Mg2CdO3 [Immm], biaxially strained by +1.5% in the (001) plane by PBEsol => cell volume per atom 10.9 Å³/atom
Mg2GeSiN4 [Pc], uniaxial strain ε = -1.5% along [001] by SevenNet-l3i5 (machine-learned potential) => cell volume per atom 11.4 Å³/atom
21R-SiC [R3m], +0.8% biaxial strain in the (0001) plane by PET-OMat-S (machine-learned potential) => cell volume per atom 10.6 Å³/atom; vs experimental value: unstrained SiC (P3m1): volume 10.33 Å³/atom (diffraction)
TaC [P3m1] by PBE => cell volume per atom 14.1 Å³/atom; vs experimental value: TaC (Fm-3m): volume 11.04 Å³/atom (diffraction)
Na3SbO3 [I-43m] by MACE-MPA-0 (machine-learned potential) => cell volume per atom 15.9 Å³/atom
InGaSe2 [I222], biaxially strained by +1.5% in the (001) plane by PET-OMAD-S (machine-learned potential) => cell volume per atom 24.9 Å³/atom
NaCl-type thallous iodide by PBE => cell volume per atom 44.9 Å³/atom; vs experimental value: TlI (Pm-3m): volume 36.99 Å³/atom (diffraction)
zinc-blende SnGe by CHGNet 0.3.0 (machine-learned potential) => cell volume per atom 30.4 Å³/atom